First-principles data

Si$_7$O$_5$(BO$_3$)$_6$ (P1, triclinic) by DFT (r2SCAN) → theoretical electronic band gap 6.45 eV
xenotime-type europium(III) phosphate by the Hubbard-I limit (on PBEsol, with multiplets scaled to measurement) → valence-band-to-4f charge-transfer energy 3.36 eV, valency of the lanthanide ion within Hubbard-I 3
KCaSb (Pnma, orthorhombic) by DFT (PBE) → volume per atom 36.7 Å^3/atom
β-lithium nitride (P6$_3$/mmc, hexagonal) by DD-r²SCANH → theoretical electronic band gap 3.07 eV [measured: Li3N (P6/mmm): band gap = 2.2 eV (300 K)]
Li$_3$Sc$_3$Nb$_2$C$_4$ (P$\bar{3}$m1, trigonal) by DFT (r2SCAN) → volume per atom 15.7 Å^3/atom
Ni$_2$Ga (Pnma, orthorhombic), no spin by DFT (PBE) → compression modulus 169 GPa
Na$_2$PdAs$_2$ (P2$_1$/c, monoclinic) by r²SCAN+rVV10 → theoretical electronic band gap 0.07 eV
Rb$_2$ZrF$_6$ (rubidium hexafluorozirconate) (P$\bar{3}$m1, trigonal) by DFT (r2SCAN) → ρ$_{calc}$ 4.03 g/cm^3, decomposition energy (negative if stable) -12 meV/atom, cohesion energy 5.06 eV atom⁻¹
TaIr$_6$Zn (Fm$\bar{3}$m, cubic) by DFT (PBE) → volume per atom 14.8 Å^3/atom
KLuCdF$_6$ (P$\bar{3}$, trigonal) by DFT (r2SCAN) → ρ$_{calc}$ 6.01 g/cm^3, cohesion energy 4.73 eV atom⁻¹
BaTiO3 (Amm2) by DFT (PBE) → ρ$_{calc}$ 5.78 g/cm^3, decomposition energy (negative if stable) -25 meV/atom, cohesion energy 6.41 eV atom⁻¹ [measured: BaTiO3 (HT phase): density = 6.1 g/cm³]
V$_3$O$_5$F (Pmn2$_1$, orthorhombic) by DFT (PBE) → ΔH$_f$ -2.45 eV atom⁻¹
LiCoP$_3$O$_9$ (P2$_1$, monoclinic) by r²SCAN+U → volume per atom 11.1 Å^3/atom
CeCu2Al5 intermetallic (Immm) by DFT (r2SCAN) (remark: the magnetic order is undecided) → net magnetization 0.00 μ_B/atom
Pd$_6$PtHg$_2$Tl (Cmmm, orthorhombic) by DFT (r2SCAN) → compression modulus 150 GPa
TlCo$_2$SbO$_6$ (R$\bar{3}$, rhombohedral), no spin by r²SCAN+rVV10 → ΔH$_f$ -1.30 eV atom⁻¹